{"compound": "YBiO₃", "space_group": "P3m1", "system": "1 + 1 superlattice", "method": "SevenNet-0 (machine-learned potential)", "B_0 [GPa]": 109}
{"compound": "CoRuCuAl₂", "space_group": "P4mm", "system": "1 + 1 superlattice", "method": "PET-OMat-S (machine-learned potential)", "B_0 [GPa]": 168}
{"compound": "TiWRu₆Al₄", "space_group": "Pmmm", "system": "1 + 1 superlattice", "method": "PET-MAD-S 1.6 (machine-learned potential)", "B_0 [GPa]": 204}
{"compound": "ordered Zn₀.₅Cd₀.₅As₂", "space_group": "F222", "system": "1 + 1 superlattice", "method": "PET-MAD-S 1.6+D3(BJ) (machine-learned potential)", "B_0 [GPa]": 48}
{"compound": "MoNi₃Cu₂Pd₂", "space_group": "Pm", "system": "2 + 2 superlattice", "method": "EAM (force field)", "B_0 [GPa]": 124}
{"compound": "ordered Sc₀.₅In₀.₅N", "space_group": "P4̄m2", "system": "1 + 1 superlattice", "method": "LDA", "B_0 [GPa]": 151}
{"compound": "ScTiAu2", "space_group": "Pmm2", "system": "3 + 3 superlattice", "method": "GGA-PBEsol", "B_0 [GPa]": 129}
{"compound": "VCrN", "space_group": "P31m", "system": "1 + 1 superlattice", "method": "GGA-PBEsol", "B_0 [GPa]": 300}
{"compound": "BaSrCd₂Bi₂H₂", "space_group": "P4mm", "system": "1 + 1 superlattice", "method": "PET-OMAD-S (machine-learned potential)", "B_0 [GPa]": 35}
{"compound": "Ta2Pd5Ir5", "space_group": "P2/c", "system": "2 + 2 superlattice", "method": "PET-OMAD-S (machine-learned potential)", "B_0 [GPa]": 256}
{"compound": "C54-TiSi₂", "method": "PET-OMat-S (machine-learned potential)", "B_0 [GPa]": 134, "experiment": "bulk modulus = 148.9 GPa (single crystal, Hill average of Nakamura's measured elastic constants)"}
{"compound": "Sc₃BiSbTe", "space_group": "P2/m", "system": "1 + 1 superlattice", "method": "PET-OMAD-S (machine-learned potential)", "B_0 [GPa]": 71}
{"compound": "RbCsKCu₃P₂", "space_group": "R3m", "system": "1 + 1 superlattice", "method": "GGA-PBEsol", "B_0 [GPa]": 26}
{"compound": "Pd₂AgAl", "space_group": "P4/mmm", "method": "SevenNet-l3i5 (machine-learned potential)", "B_0 [GPa]": 148}
{"compound": "Ti₄MoCo₃", "space_group": "P4/mmm", "method": "PET-OMat-S (machine-learned potential)", "B_0 [GPa]": 161}
{"compound": "CuHg2BS4", "space_group": "I-4", "method": "MACE-MPA-0+D3(BJ) (machine-learned potential)", "B_0 [GPa]": 81}